- In4GeS4(110) surface [Pa-3, no. 205]: r2SCAN surface energy 0.66 J/m²
- VO(SeO3) [P2_1/c, no. 14]: r2SCAN+U volume 12.9 Å³ per atom
- zinc-blende GaBi: HSE06 with spin-orbit coupling narrowing of HSE06's band gap by spin-orbit coupling 0.00 eV
- Hg2CdZnS4 [I-42m, no. 121]: r2SCAN+rVV10 volume 23.7 Å³ per atom
- Zr5AgSn3 [P6_3/mcm, no. 193]: r2SCAN shear modulus 59 GPa, Young's modulus 151 GPa
- DyFe4Si2 [Pnnm, no. 58]: r2SCAN (remark: 4f levels left out) calculated band gap 0.00 eV
- CoIr5(111) surface [Cmmm, no. 65]: r2SCAN work function 4.94 eV
- SbAsS3 [Pnma, no. 62]: HSE06 calculated least direct gap 2.02 eV
- Fe6Zn5 [C2/m, no. 12], u: 6.6, double counting: fixed, bands: pbesol, kelvin: 600: PBEsol+DMFT at 600 K with U = 6.6 eV and a fixed double counting, paramagnetic paramagnet's gap by DMFT 0.0 eV, paramagnet's largest lasting local moment along one axis by DMFT 2.06 μB, largest instantaneous local moment along one axis by DMFT 2.44 μB
- Tm2Ni3In5(010) surface [Cmc2_1, no. 36], spin polarization neglected: r2SCAN work function 4.21 eV
- In7Te(111) surface [Fm-3m, no. 225]: r2SCAN+rVV10 surface energy 0.43 J/m²
- Ru2BeGe [Fm-3m, no. 225]: r2SCAN+rVV10 shear modulus 117 GPa, Young's modulus 304 GPa
- RaBrCl(102) surface [Pnma, no. 62]: r2SCAN+rVV10 surface energy 0.36 J/m²
- SnTe [Cmcm]: r2SCAN+rVV10 volume 31.7 Å³ per atom [experimental value: SnTe (Fm-3m): volume = 31.45 Å³/atom (diffraction)]
- Cs3Mg2F7 [I4/mmm, no. 139]: r2SCAN net moment 0.00 μB per atom
- NbZn2Ga [P4/mmm, no. 123]: r2SCAN volume 15.0 Å³ per atom